DFT results

* BrCl2Rb3 (space group P-3m1, trigonal), in the unit cell of Cs3Cl2Br: r2SCAN calculated min. direct gap 4.653 eV
* GeSi (space group P63/mmc, hexagonal), at a pressure of 4 GPa: LDA D(E_F) 0.356 states/eV per atom, enthalpy relative to the zinc-blende phase 195.4 meV per atom
* rock-salt LaP (space group Fm-3m), -3% biaxial strain in the (001) plane: PBE+D3(BJ) lowest q = 0 optical phonon frequency ν_opt (minus sign if imaginary) 141.9 1/cm
* AsGaInN (space group P3m1, trigonal): LDA (remark: doubtful) mean Fermi speed 4.667 10⁵ m/s
* TaNb5C6 (space group P-6m2): PET-OMAD-S (machine-learned potential) (remark: without LO-TO splitting) highest Γ-point phonon frequency 662 1/cm
* Na2LiNi3O6 (space group P-1), -3% biaxial strain in the (010) plane: r2SCAN density of electronic states g(E) within roughly 0.4 eV on either side of the Fermi level 0.191 states/eV per atom, spin polarisation near the Fermi level 99.88 %, maximum local spin moment 0.862 Bohr magnetons
* CdCl2 (space group R-3m, rhombohedral): PBE+D3 (remark: doubtful: it includes the strain energy of another functional's geometry) formation enthalpy -1.18 eV per atom; vs measured: formation enthalpy = -391.5 kJ/mol (C19, 298.15 K)
* Mo3W4 (space group Fmm2, orthorhombic), -1% [010] uniaxial strain: PBEsol longest W–neighbour distance in the first coordination sphere 2.746 Å, mean ε_trans 0.310 %
* C2NbTa (space group Pmma, orthorhombic): PBEsol density of electronic states g(E) within roughly 0.2 eV on either side of the Fermi level 0.385 states/eV per atom, polycrystalline shear modulus in the Voigt-Reuss-Hill approximation 156.9 GPa, VRH-averaged elastic modulus E 405.9 GPa, VRH Poisson's ratio 0.293, speed of sound (longitudinal, polycrystalline) 6.895 km s⁻¹, transverse sound velocity v_t of the polycrystalline aggregate 3.729 km s⁻¹
* Cu2GaInO4 (space group P-3m1, trigonal): PBEsol polycrystalline shear modulus in the Voigt-Reuss-Hill approximation 43.60 GPa, VRH-averaged elastic modulus E 118.9 GPa, single-crystal elastic constant C11 188.2 GPa, single-crystal elastic constant C12 86.26 GPa, single-crystal elastic constant C13 110.6 GPa
* LiNaO6Ta2 (space group R32, rhombohedral): PBE calculated bandgap energy 2.94 eV
* Ag2TaNbO6 (space group P4/m): PBEsol effective mass of electrons 0.37 m_0
* Mg2Zn3O5 (space group R3m), -3% uniaxial strain along [0001]: PBEsol+D3 calculated bandgap energy 1.51 eV; vs measured: Zn0.6Mg0.4O (alloy, wurtzite, P63mc): optical gap = 4.35 eV (film, 298 K, approximate, excitonic absorption edge, barrier layers, optical transmittance)
* HfMn2 (space group P63/mmc, hexagonal): PBEsol formation enthalpy -0.31 eV per atom; vs measured: formation enthalpy = -60.9 kJ/mol (powder, high-temperature direct synthesis calorimetry)
* InAl2As2P (space group P3m1): PBE calculated min. direct gap 0.926 eV
* Mg2InAl3O8 (space group Cm), -1.6% biaxial strain in the (100) plane: PBEsol lattice parameter along the a axis 16.97 Å, lattice parameter b 3.125 Å, c 5.447 Å, volumetric mass density 4.307 g/cm3, average nearest-neighbour interatomic distance 1.901 Å, distance from aluminum to the closest atom in its first coordination shell 1.798 Å